Within DFT (PBEsol), trigonal LaAgCdSb$_2$ in #156 (shear strain of +4.5% between the [11$\bar{2}$0] and [1$\bar{1}$00] directions) (remark: without LO-TO splitting) is found to have a highest zone-center phonon frequency of 149 cm-1. Li3AgI4 in I-42m was studied in DFT (PBEsol), where its elastic constant C13 equals 16.43 GPa, its elastic constant C33 equals 22.26 GPa, its elastic constant C44 equals 7.12 GPa, its Poisson's ratio (Hill average) equals 0.375, its longitudinal speed of sound in a polycrystal equals 2.470 km/s and its transverse speed of sound in a polycrystal equals 1.104 km/s. Li2LaInTe4 in P2/m was studied in PET-MAD-S 1.6 (machine-learned potential), where its volume equals 29.5 Å³/atom. V2WSi6 in C222 was studied in PET-MAD-S 1.6 (machine-learned potential), where its volume equals 12.7 Å³/atom. Within HSE06 hybrid DFT, NaTaF6 in Fm-3m is found to have a lowest optical phonon at the zone centre (negative if imaginary) of 18.89 cm⁻¹. As measured, Sn3PO4F3 (R3) has a volume of 17.34 Å³/atom (diffraction). Within r2SCAN+rVV10, rhombohedral Sn$_3$PO$_4$F$_3$ in #146 is found to have a volume of 16.6 Å³/atom. Within HSE06 hybrid DFT, rhombohedral Cd$_2$Zn$_3$S$_2$Se$_3$ in #160 (+1% biaxial strain parallel to (11$\bar{2}$0)) is found to have a theoretical smallest direct gap of 1.645 eV, an energy relative to the unstrained cell of 1.615 meV/atom and a mean in-plane stress, positive in tension of 1.071 GPa. trigonal HfZr$_2$S$_5$Se in #156 was studied in rev-vdW-DF2, where its volume equals 22.8 Å³/atom. tetragonal Co$_2$AgSi$_2$ in #127 was studied in r2SCAN meta-GGA, where its density equals 7.850 g/cm³, its mean distance to the nearest neighbour equals 2.398 Å, its lattice constant a equals 6.755 Å, its lattice constant c equals 2.613 Å and its mean distance from the Ag site to its 14 nearest neighbours equals 2.773 Å. Measurements on unstrained ZnGeN2 (Pna21) find a band gap of 3.2 eV (powder, diffuse reflectance at room temperature). orthorhombic ZnGeN2 in Pna21 (+2% uniaxial strain along [100]) was studied in HSE06 hybrid DFT, where its theoretical smallest direct gap equals 3.203 eV. tetragonal Ba$_2$LuAgO$_4$ in #123 (fixed Ba$_2$ScAgO$_4$ cell) was studied in DD-r2SCANH, where its theoretical smallest direct gap equals 3.441 eV. tetragonal Ba$_2$CaRuO$_6$ in #87 was studied in SevenNet-l3i5 (machine-learned potential) (remark: not the ground state), where its volume equals 15.1 Å³/atom.